Ga₅AlAs₆ (gallium aluminum arsenide) [P3m1], Ge_Ga center (site 1 of 5), substituted fraction x = 1/15 / PBE+D3(BJ) / calculated energy gap between occupied and unoccupied states 0.000 eV
gallium arsenide (GaAs), (1 1 0) face, thickness t = 18.3 Å / r²SCAN (remark: doubtful: it includes the strain energy of another functional's geometry) / surface energy 0.72 J/m²; vs experiment: surface energy 0.76 J/m² ((110) face, fracture surface energy)
SnSeO4 [Pnma], Bi substituting for Sn, 1 in 4 / BLYP (remark: doubtful: it includes the strain energy of another functional's geometry) / substitutional energy 0.36 eV
MgZnO₂ (magnesium zinc oxide) [P4/mmm], (1 1 0) face, thickness t = 10.7 Å / GGA-PBEsol / conduction band minimum below the vacuum level 3.51 eV
Zr₂N (zirconium nitride) [P4₂/mnm], (0 0 1) face, thickness t = 8.2 Å / GGA-PBEsol / E_vac − EF 3.11 eV
NaLaO2 [R-3m], (11-20) surface, 7.3 Å film / HSE06@PBE / E_vac − E_VBM 4.80 eV
Zn2Al5 [C2/m] / rSCAN / density of states within about 0.4 eV of the Fermi energy 0.361 states/eV per atom
Zr3CN2 [P-3m1], neutral N interstitial, 36-atom cell / LDA / density of states within about 0.4 eV of the Fermi energy 0.266 states/eV per atom
SnSi5 [P3m1] / PET-OMat-S (machine-learned potential) / heat of formation 0.11 eV atom⁻¹
zinc-blende AlAs [F-43m], (110) surface, 10.0 Å film / PBE+D3 / conduction band minimum below the vacuum level 4.57 eV; vs experiment: AlAs (F-43m): electron affinity 3.5 eV (300 K)
antimony phosphate (SbPO₄) [P2₁/m], (0 1 0) face, thickness t = 14.6 Å / GGA-PBEsol / surface energy 0.17 J/m²
YTiSi [P4/nmm], (100) surface, 4.0 Å film / GGA-PBE / mean nearest-neighbour (NN) spacing 2.671 Å / extent of the slab's atomic coordinates along the surface normal 2.167 Å / shortest interatomic distance d_min 2.604 Å
cadmium chloride (CdCl₂) [R3̄m] / r2SCAN+D4 / calculated minimum direct energy gap 4.245 eV; vs experiment: band gap 6.4 eV (single crystal, near-normal-incidence reflectance)
AgInSn [Cm] / GGA-PBE / heat of formation 0.06 eV atom⁻¹
Ge₅Si₁₀Sn [P1] / GFN1-xTB (tight binding) / G_VRH 39.04 GPa / Young's modulus (Voigt–Reuss–Hill average) 100.4 GPa / maximum phonon frequency at Γ (simulation cell) 437.8 cm^-1 / excess enthalpy over a mechanical mixture of Cm Sn₃Si₅ and Cm Ge₃Si₅ -33.97 meV atom⁻¹ / polycrystalline Poisson's ratio ν (Hill average) 0.286 / empirical-model Hv 5.895 GPa
magnesium oxide (MgO), (1 1 0) face, thickness t = 16.4 Å / GGA-PBEsol / E_vac − E_VBM 4.68 eV; vs experiment: MgO (Fm-3m): ionisation energy 6.7 eV (MIES)
In3Al3P2Sb4 [P3m1], Se substituting for P (next to 4 In), 1 in 6 / r²SCAN (remark: doubtful: it includes the strain energy of another functional's geometry) / substitutional energy 0.03 eV
germanium diselenide (GeSe₂) [P3̄m1] / r2SCAN+D3(BJ) (remark: doubtful: the gap is so narrow that the bands may be crossed or inverted) / calculated minimum direct energy gap 0.736 eV; vs experiment: GeSe2 (P21/c): band gap 2.5 eV (crystalline)
Sr₂HfNbO₆ (strontium hafnium niobium oxide) [P4/mmm] / MACE-MPA-0 (machine-learned potential) / mean atomic volume 13.9 Å^3/atom
indium antimonide (InSb), (1 1 0) face, thickness t = 9.2 Å / GGA-PBEsol / conduction band minimum below the vacuum level 3.88 eV; vs experiment: electron affinity 4.59 eV (single crystal, (110) face, photoelectric threshold minus gap)
NaInS₂ (sodium indium sulfide) [R3̄m], Cl_S center, substituted fraction x = 1/14 / MACE-MPA-0 (machine-learned potential) / substitutional energy -0.70 eV
CaSb2, (010) film, about 9 Å thick, with Eu for the outermost Ca / HSE03 / net magnetization 1.15 Bohr magnetons per atom
MgCdZnTe₃ (magnesium cadmium zinc telluride) [P6₃mc], (101̄0) face, thickness t = 7.7 Å / GGA-PBEsol / mean nearest-neighbour (NN) spacing 2.677 Å / extent of the slab's atomic coordinates along the surface normal 5.909 Å / shortest interatomic distance d_min 2.530 Å
Re2AlB2 [Cmmm], (110) surface, 8.8 Å film / GGA-PBEsol / density of states within about 0.2 eV of the Fermi energy 0.568 states/eV per atom